In the lab, Li3Bi (Fm-3m) shows a band gap of 0.7 eV (thermal gap).
Task: estimate the HSE06@PBE result for cubic Li₃Bi.
Answer: computed VBM–CBM gap 0.82 eV

As measured, unstrained In2O3 (corundum (α), R-3c) has an optical gap of 3.7 eV.
Task: estimate the GGA-PBE result for rh-In₂O₃ (-0.5% biaxial strain parallel to (101̄0)).
Answer: computed VBM–CBM gap 0.97 eV

Q: What does HSE06@PBE give for AlCl₃ (space group C2/m, no. 12) (-2.25% (001) biaxial strain, out-of-plane dimension fixed)?
A: The computed VBM–CBM gap is 6.57 eV.

When unstrained LaNi2 (phase not stated) is measured, the band gap is 0 eV (a metal, no gap).
Task: estimate the GGA-PBEsol result for LaNi₂ (space group P6/mmm, no. 191) (using the LaAg₂ cell parameters).
Answer: computed VBM–CBM gap 0.00 eV

When Li2ZnSnS4 (Pc) is measured, the band gap is 2.87 eV (powder, diffuse reflectance).
Task: estimate the SCAN result for Li2ZnSnS4 (space group Pmn21).
Answer: computed VBM–CBM gap 2.20 eV

Task: estimate the DFT-LDA result for TiMoSe4 (space group P-6m2) (+1.5% uniaxial strain along [0001]).
Answer: computed VBM–CBM gap 0.00 eV

Task: estimate the WC result for PbCdTe2 (space group P3m1).
Answer: computed VBM–CBM gap 0.80 eV

Task: estimate the rev-vdW-DF2 result for PbCdS₂ (space group Cm, no. 8) (under 0.5 GPa).
Answer: computed VBM–CBM gap 0.00 eV

Q: What does LAK give for TaP₄ (space group P4/mmm, no. 123)?
A: The computed VBM–CBM gap is 0.00 eV.

Task: estimate the mBJ result for WSiO4 (space group I-4m2).
Answer: computed VBM–CBM gap 2.26 eV

Q: What does SCAN give for cubic Na₃SbS₄ (applied [001]–[110] shear of +4.5%)?
A: The computed VBM–CBM gap is 2.16 eV.

In the lab, unstrained Mg (P63/mmc) shows a band gap of 0 eV (a metal, no gap).
Task: estimate the GGA-PBE result for hcp Mg (+3% biaxial strain parallel to (101̄0)).
Answer: computed VBM–CBM gap 0.00 eV

Q: What does r²SCANh give for H₂TeO₃ (space group P1, no. 1) (under 10 GPa)?
A: The computed VBM–CBM gap is 4.10 eV.

Task: estimate the HSE06@PBE result for InGaAl2Sb4 (space group Pmm2) (at 2 GPa).
Answer: computed VBM–CBM gap 1.16 eV

Task: estimate the PBE0@PBE result for HfZrO₄ (space group P4̄m2, no. 115) (+0.8% biaxial strain parallel to (110)).
Answer: computed VBM–CBM gap 7.01 eV

Q: What does r²SCAN give for La₂TaNbO₈ (space group C2, no. 5) (-2.25% (100) biaxial strain, out-of-plane dimension fixed)?
A: The computed VBM–CBM gap is 4.24 eV.

In the lab, GaN (phase not stated) shows a band gap of 3.4 eV (direct, approximate).
Task: estimate the HSE03 result for GaN (space group P6̄m2, no. 187).
Answer: computed VBM–CBM gap 2.14 eV

Q: What does PBE+D2 give for Fe₂SSe (space group P4mm, no. 99) (remark: doubtful)?
A: The computed VBM–CBM gap is 0.00 eV.

Task: estimate the HSE result for SiSn (space group Pmma) (remark: doubtful: the step to a band edge, which was taken from another method's bands, may not hold here).
Answer: computed VBM–CBM gap 0.00 eV

Q: What does PBE+D3(BJ) give for In6NAs5 (space group P3m1)?
A: The computed VBM–CBM gap is 0.00 eV.

Task: estimate the HSE result for Sn₄Ge₉Si₃ (space group Cm, no. 8) (-3% biaxial strain parallel to (100)).
Answer: computed VBM–CBM gap 0.29 eV

Task: estimate the PBEsol+D3 result for In₈N₇Sb (space group Cm, no. 8).
Answer: computed VBM–CBM gap 0.00 eV

Q: What does PBE0@PBE give for MgHgS₂ (space group R3m, no. 160)?
A: The computed VBM–CBM gap is 2.34 eV.

In experiments on unstrained YB2 (P6/mmm), the band gap is 0 eV (metallic, no gap).
Task: estimate the GGA-PBEsol result for AlB2-type YB₂ (space group P6/mmm, no. 191) (+0.8% biaxial strain parallel to (0001)).
Answer: computed VBM–CBM gap 0.00 eV

Measurements on unstrained WS2 (2H, P63/mmc) find a band gap of 1.35 eV (bulk).
Q: What does GFN1-xTB (tight binding) give for WS2 (space group P63/mmc) (+2.4% biaxial strain in the (0001) plane, other dimensions held)?
A: The computed VBM–CBM gap is 1.34 eV.

Measurements on SnO (P4/nmm) find a band gap of 0.7 eV (indirect, approximate).
Q: What does DFT-LDA give for SnO (space group Pmn2₁, no. 31)?
A: The computed VBM–CBM gap is 1.41 eV.

Q: What does HSE06@PBE give for CaMgAsI (space group Pmm2, no. 25)?
A: The computed VBM–CBM gap is 1.72 eV.

Task: estimate the HSE06@PBE result for RbAu₃Se₂ (space group P3̄m1, no. 164).
Answer: computed VBM–CBM gap 2.31 eV

In experiments on MgCl2 (R-3m), the band gap is 9.2 eV.
Q: What does DFT-LDA give for alpha-MgCl₂?
A: The computed VBM–CBM gap is 5.36 eV.

Q: What does PBE+D3 give for Mg₂SnPBr₃ (space group P4/mmm, no. 123)?
A: The computed VBM–CBM gap is 0.00 eV.

Task: estimate the DFT-LDA result for ScIn₂GaO₆ (space group P6̄m2, no. 187) (under 8 GPa).
Answer: computed VBM–CBM gap 1.86 eV

Task: estimate the HSE06@PBE result for Ge₈SSe₇ (space group Pm, no. 6) (-2.4% biaxial strain parallel to (001)).
Answer: computed VBM–CBM gap 0.73 eV